Computed values

r²SCAN run on Ru₂Ta₄N₃ in C2/m, biaxial ε∥ = -0.75%, (001) plane finished: electronic density of states near the Fermi level (within about 0.2 eV) = 0.580 states/eV per atom, E_strain = 1.965 meV/atom, mean in-plane stress σ∥ (positive = tensile) = -2.931 GPa
GGA-PBEsol run on CsCdI2Br in Pmmm, +1.2% uniaxial strain along [010] finished: E_strain = 0.617 meV/atom, axial stress under uniaxial loading (tensile positive) = 0.481 GPa
LDA run on ordered Ge₀.₇₅Si₀.₂₅ in P-4m2 finished: arithmetic mean of the Voigt and Reuss shear moduli = 54.86 GPa, Young's modulus E in the Hill approximation = 133.9 GPa, C11 = 160.9 GPa, C12 = 26.05 GPa, C13 = 52.68 GPa
MACE-MPA-0 (machine-learned potential) run on ZrPbO₂Se in P4/mmm, using the BaZrO₂Se cell parameters finished: C44 = 20.37 GPa, Poisson's ratio νH in the Hill approximation = 0.307, polycrystalline longitudinal elastic wave velocity vl = 4.636 km s⁻¹, polycrystalline shear wave velocity = 2.447 km s⁻¹, Debye characteristic temperature from elastic data = 298.6 K
HSE06@PBE run on SnHfO₄ in P-3m1, biaxial ε∥ = -2%, (0001) plane finished: calculated Eg (direct) = 4.223 eV
SevenNet-l3i5 (machine-learned potential) run on 2H-gallium arsenide finished: volume = 24 Å3/atom [experiment: GaAs (F-43m): volume 22.59 Å³/atom (diffraction)]
PBE+U run on GdRh4Sn2Ge4 in I-42m finished: maximum local spin moment = 6.910 Bohr magnetons
SevenNet-0 (machine-learned potential) run on BiHfBaNaO₆ in F-43m finished: formation energy per atom = -2.3 eV/atom